First-principles data

## Ag<sub>2</sub>ThP<sub>2</sub> (space group P-3m1)
r²SCAN results
static dielectric constant: 23.9

## Pb<sub>2</sub>In<sub>8</sub>Pd<sub>6</sub>La (space group I4/mmm)
r²SCAN results
density: 9.65 g/cm³
energy above competing phases: 119 meV/atom
cohesive energy: 3.60 eV/atom
states at Fermi level: 0.36 per eV per atom

## K2SnF6 (space group P-3m1)
r²SCAN results
volume: 15.2 Å³ per atom

## CsLiN<sub>6</sub> (space group P2<sub>1</sub>/m)
HSE06 results
calculated band gap: 5.33 eV

## SnLiSb (space group F-43m), wavelength: 300, thickness: 10
PBEsol, for the best-conducting or the mean polarisation results
energy of the lowest plasmon for the best-conducting or the mean polarisation: 4.32 eV

## Ni<sub>2</sub>Ca (space group P6/mmm)
r²SCAN results
volume: 17.7 Å³ per atom

## LiCaP (space group Pnma)
HSE06 results
calculated band gap: 1.99 eV

## BiTlNa<sub>2</sub>Se<sub>4</sub> (space group R-3m)
r²SCAN results
volume: 26.1 Å³ per atom

## TiBCl (space group P-3m1)
r2SCAN+rVV10, for the best-conducting or the mean polarisation results
energy of the lowest plasmon for the best-conducting or the mean polarisation: 6.18 eV

## InScRb<sub>2</sub>O<sub>4</sub> (space group Pmma)
PBEsol, with the gap widened to HSE06's results
electronic permittivity with the gap widened to HSE06's: 3.6
static permittivity with the gap widened to HSE06's: 16.4

## UBa<sub>2</sub>O<sub>2</sub>Cl<sub>2</sub>F<sub>4</sub> (space group C2/m)
r²SCAN results
magnetic moment: 0.00 μB per atom

## Rb2LiYF6 (space group Fm-3m)
r2SCAN, of the electrons alone, at long wavelengths results
refractive index: 1.472
birefringence: 0.000

## Pt<sub>2</sub>MgSc (space group Fm-3m)
PBEsol results
formation energy: -1.03 eV per atom

## HF·H<sub>2</sub>O (space group P3)
r2SCAN+rVV10 results
calculated band gap: 7.07 eV

## KLaF4 (space group P4/mmm)
HSE06 results
calculated band gap: 9.00 eV

## pyrite PtN<sub>2</sub>
r²SCAN results
remark: without LO-TO splitting
highest zone-center phonon: 905 cm⁻¹
lab value: highest zone-centre phonon = 892 cm⁻¹ (Raman)

## InSbTe<sub>3</sub> (space group R3m)
HSE06 results
calculated least direct gap: 0.87 eV

## LiN (space group Pmmm)
isotropic Eliashberg theory in PBEsol results
superconducting temperature by isotropic Eliashberg theory: 0.0 K

## BeSrGe (space group P6<sub>3</sub>/mmc)
PBEsol results
logarithmic mean energy of the phonons that couple: 19.9 meV
product of λ and the phonons' mean square energy: 242 meV²

## SmOI (space group R-3m)
r2SCAN+rVV10 results
remark: 4f moments left out
magnetic moment: 0.00 μB per atom

## Hg<sub>3</sub>Au<sub>4</sub> (space group R-3m)
r²SCAN results
formation energy: 0.03 eV per atom

## MoCu<sub>2</sub>Te<sub>4</sub> (space group I-42m)
r2SCAN+rVV10 results
magnetic moment: 0.00 μB per atom

## ZrS3 (space group P21/m)
HSE06 results
calculated least direct gap: 2.06 eV
lab value: smallest direct gap = 2.57 eV (ZrSe3 type, single crystal, E perpendicular to b, optical absorption)

## AlAgS<sub>2</sub> (space group Ibam)
r2SCAN+D4 results
volume: 20.7 Å³ per atom
lab value: AlAgS2 (P3m1): volume = 18.14 Å³/atom (diffraction)